Computed values

Within DFT-PBEsol, YNiO2 (P4/mmm, tetragonal) (at the lattice parameters of LaNiO2) is found to have a bulk modulus of 107 GPa. Within rev-vdW-DF2, In2Zn2O5 (P-3m1, trigonal) (at the lattice parameters of Sc2Zn2O5) is found to have a bulk modulus of 114 GPa. Au7Co (Fm-3m, cubic) (at the lattice parameters of Ir7Co) was studied in DFT-PBEsol, where its bulk modulus equals 430 GPa. Within PET-OMat-S (machine-learned potential), PbGe2Te3 (P21/m, monoclinic) is found to have a bulk modulus of 19 GPa. AsBi (C2/m, monoclinic) was studied in DFT-PBEsol, where its bulk modulus equals 42 GPa. Within DFT-r2SCAN, Zr3NbIn2C2 (P3m1, trigonal) is found to have a bulk modulus of 132 GPa. Within PET-MAD-S 1.6 (machine-learned potential), Ta3Nb7 (C2/m, monoclinic) is found to have a bulk modulus of 113 GPa. Within Stillinger-Weber (force field), Zn4HgS4Te (Cm, monoclinic) is found to have a bulk modulus of 84 GPa. Be3ZnS2Te2 (P3m1) was studied in DFT-PBEsol, where its bulk modulus equals 68 GPa. MnIrNiAl (Pmmm) was studied in DFT (LDA), where its bulk modulus equals 225 GPa. Within PET-MAD-S 1.6 (machine-learned potential), Mg2CdZnS4 (Cm, monoclinic) is found to have a bulk modulus of 63 GPa. Ba5MgTe5S (Cm, monoclinic) was studied in PET-OMat-S+D3(BJ) (machine-learned potential), where its bulk modulus equals 32 GPa. AuPd3 (Cmmm, orthorhombic) was studied in DFT-r2SCAN, where its bulk modulus equals 176 GPa. Within DFT-PBEsol, Ca3Mg2Cu2P4 (P-3m1, trigonal) is found to have a bulk modulus of 70 GPa. Within DFT-PBEsol, ilmenite-type calcium stannate is found to have a bulk modulus of 132 GPa. As measured, CaSnO3 (Pnma) has a bulk modulus of 167.2 GPa (powder, ultrasonic interferometry). InAlS2 (Cm) (on the lattice of InAlSe2) was studied in DFT-PBEsol, where its bulk modulus equals 8 GPa.